Calculated properties

At the HSE level, Sc substituting for Sr (site 3 of 5) in Sr5Ca3Si4 [Pm] (1 in 10) shows a theoretical largest gap near EF of 0.642 eV and a theoretical highest occupied to lowest unoccupied eigenvalue gap of 0.000 eV. According to HSE, Ga substituting for In in BaCu3InS4 [Ama2] (1 in 4) has a theoretical largest gap near EF of 2.137 eV and a theoretical highest occupied to lowest unoccupied eigenvalue gap of 2.137 eV. In experiments on undoped BaCu3InS4 (Ama2), the band gap is 2.02 eV (UV-vis diffuse reflectance). According to HSE, a neutral missing oxygen atom (VO) (site 4 of 4) in calcium metaborate [P1] (supercell size: 28 atoms) has a theoretical largest gap near EF of 5.219 eV and a theoretical highest occupied to lowest unoccupied eigenvalue gap of 5.219 eV. At the HSE level, a neutral missing silicon atom (VSi) (site 4 of 5) in GeSi5 [P63mc] (supercell size: 48 atoms) (remark: doubtful: the cell, or its vacuum, may be too small for this result) shows a theoretical largest gap near EF of 0.830 eV and a theoretical highest occupied to lowest unoccupied eigenvalue gap of 0.830 eV. At the HSE level, a neutral missing magnesium atom (VMg) in MgGe2I6 [P-1] (supercell size: 36 atoms) shows a theoretical largest gap near EF of 2.714 eV. According to sX-LDA, Ca4Ta4SO13 [P1] (near pair) has a theoretical largest gap near EF of 2.203 eV and a theoretical highest occupied to lowest unoccupied eigenvalue gap of 2.203 eV. According to HISS+SOC, Cd2HgS3 [Cc] has a theoretical largest gap near EF of 1.908 eV and a theoretical highest occupied to lowest unoccupied eigenvalue gap of 1.908 eV. According to LC-ωPBE, Sc3Ga3Al2N8 [C2/m] has a theoretical largest gap near EF of 8.115 eV and a theoretical highest occupied to lowest unoccupied eigenvalue gap of 8.115 eV. At the HISS level, a two-dimensional structure of ZnPSeS2 shows a theoretical largest gap near EF of 3.595 eV and a theoretical highest occupied to lowest unoccupied eigenvalue gap of 3.595 eV. At the r²SCAN+SOC level, Pb2PdCl6 [P21/c] shows a theoretical largest gap near EF of 1.666 eV and a theoretical highest occupied to lowest unoccupied eigenvalue gap of 1.666 eV. According to HSE, sulfur at the phosphorus position (SP) (site 2 of 3) in Al5P3As2 [Cm] (1 out of 15) has a theoretical largest gap near EF of 2.078 eV and a theoretical highest occupied to lowest unoccupied eigenvalue gap of 0.000 eV. According to r²SCAN+D3(BJ)-ATM, Zr3GeO8 [I-42m] has a theoretical largest gap near EF of 4.612 eV and a theoretical highest occupied to lowest unoccupied eigenvalue gap of 4.612 eV. According to HSE, cadmium at the magnesium position (CdMg) in MgLa2GeO6 [R-3] (1 out of 4) has a theoretical largest gap near EF of 5.896 eV and a theoretical highest occupied to lowest unoccupied eigenvalue gap of 5.896 eV. At the Hartree-Fock+SOC level, a neutral S vacancy (site 4 of 4) in HgZn3S4 [Pm] (32-atom cell) shows a theoretical largest gap near EF of 8.578 eV and a theoretical highest occupied to lowest unoccupied eigenvalue gap of 8.578 eV. At the ωB97X level, the neutral selenium self-interstitial (Se_i) in K2AcBiSe4 [P2/m] (supercell size: 32 atoms) shows a theoretical largest gap near EF of 6.516 eV and a theoretical highest occupied to lowest unoccupied eigenvalue gap of 6.516 eV. At the DSH level, Cd substituting for Pb (6-fold site) in Pb3O4 [P42/mbc] (1 in 12) (remark: doubtful: the moment doesn't fit the electron count, so bands are partly filled on this k-mesh) shows a theoretical largest gap near EF of 1.717 eV, a theoretical highest occupied to lowest unoccupied eigenvalue gap of 0.000 eV, a cell spin magnetic moment of 1 Bohr magnetons and a largest on-site spin moment of 0.103 Bohr magnetons. In experiments on undoped Pb3O4 (red lead, P42/mbc), the band gap is 2.25 eV. According to DD-PBE0, a neutral missing bromine atom (VBr) in Sb4O5Br2 [P21/c] (supercell size: 44 atoms) (remark: doubtful) has a theoretical largest gap near EF of 1.985 eV. In the lab, undoped Sb4O5Br2 (P21/c) shows a band gap of 3.4 eV (powder, UV-vis absorption edge). According to HSE, neutral antisite gallium on the indium sublattice (GaIn) (site 2 of 3) in In3GaAs4 [P3m1] (supercell size: 32 atoms) has a theoretical largest gap near EF of 0.314 eV and a theoretical highest occupied to lowest unoccupied eigenvalue gap of 0.314 eV. In the lab, undoped In0.75Ga0.25As (alloy, F-43m) shows a band gap of 0.57 eV (12 K, band-to-band photoluminescence peak). According to HSE, a neutral missing arsenic atom (VAs) in caesium arsenide [P63cm] (supercell size: 24 atoms) has a theoretical largest gap near EF of 0.300 eV and a theoretical highest occupied to lowest unoccupied eigenvalue gap of 0.000 eV. According to HSE, In3GaS4 [Pm] has a theoretical largest gap near EF of 1.914 eV and a theoretical highest occupied to lowest unoccupied eigenvalue gap of 1.914 eV. According to B1WC, In2Ga2PAs3 [Pm] has a theoretical largest gap near EF of 0.847 eV and a theoretical highest occupied to lowest unoccupied eigenvalue gap of 0.847 eV. According to HSE, barium at the rubidium position (BaRb) in Rb2CdSnCl6 [R-3] (1 out of 8) has a theoretical largest gap near EF of 3.031 eV and a theoretical highest occupied to lowest unoccupied eigenvalue gap of 0.000 eV. According to HISS, mercury at the cadmium position (HgCd) (site 4 of 4) in Cd2ZnS2Se [P1] (1 out of 8) has a theoretical largest gap near EF of 2.128 eV and a theoretical highest occupied to lowest unoccupied eigenvalue gap of 2.128 eV. According to DFT-LDA, Pb substituting for Al in KAg2AlF6 [R-3] (1 in 4) has a theoretical largest gap near EF of 2.186 eV and a theoretical highest occupied to lowest unoccupied eigenvalue gap of 0.000 eV.